Crystal & Space group & System & measured & Theory & Remark & Result \\
\hline
3R β-CuCNS & - & Te dopant on a N site (Te$_{\mathrm{N}}$), 1 in 13 & undoped CuCNS (beta, hexagonal (rhombohedral), R3m): band gap 3.6 eV (powder, UV-visible absorption) & mTASK & - & computed widest gap near the Fermi level 1.275 eV \\
AlGaBAs$_3$ & Imm2 & neutral Ga vacancy (V$_{\mathrm{Ga}}$), 54-atom cell & - & vdW-DF2 & - & computed widest gap near the Fermi level 0.609 eV; computed gap between filled and empty levels 0.000 eV \\
Ga3PAsSb & P-4m2 & Se substituting for As, 1 in 4 & - & hybrid DFT (HSE06) & - & computed widest gap near the Fermi level 0.713 eV; computed gap between filled and empty levels 0.000 eV \\
MgLi$_2$GeS$_4$ & I$\bar{4}$ & Al dopant on a Ge site (Al$_{\mathrm{Ge}}$), 1 in 5 & - & hybrid DFT (HSE06) & - & computed widest gap near the Fermi level 3.782 eV; computed gap between filled and empty levels 0.000 eV; net spin moment of the cell 1 μB; largest spin moment on one atom 0.133 μB \\
GaYMgS$_4$ & Imma & neutral S vacancy (V$_{\mathrm{S}}$) (next to 1 Ga, 1 Mg and 2 Y), 28-atom cell & - & SCAN & - & computed widest gap near the Fermi level 0.629 eV; computed gap between filled and empty levels 0.629 eV \\
α-PbO$_2$ & - & Fe dopant on a Pb site (Fe$_{\mathrm{Pb}}$), 25% Fe & undoped PbO2 (β, P42/mnm): optical gap 1.7 eV & hybrid DFT (HSE06) & doubtful & computed widest gap near the Fermi level 0.768 eV \\
AlGa$_2$In$_3$Sb$_6$ & P$\bar{4}$m2 & - & - & r²SCAN0 & - & computed widest gap near the Fermi level 1.507 eV; computed gap between filled and empty levels 1.507 eV \\
kesterite ZnCu$_2$GeS$_4$ & - & W dopant on a Zn site (W$_{\mathrm{Zn}}$), 1 in 4 & undoped ZnCu2GeS4 (I-4): band gap 2.25 eV (single crystal, spectroscopic ellipsometry at room temperature) & hybrid DFT (HSE06) & - & computed widest gap near the Fermi level 0.656 eV; computed gap between filled and empty levels 0.420 eV; net spin moment of the cell 0.000 μB; largest spin moment on one atom 0.000 μB \\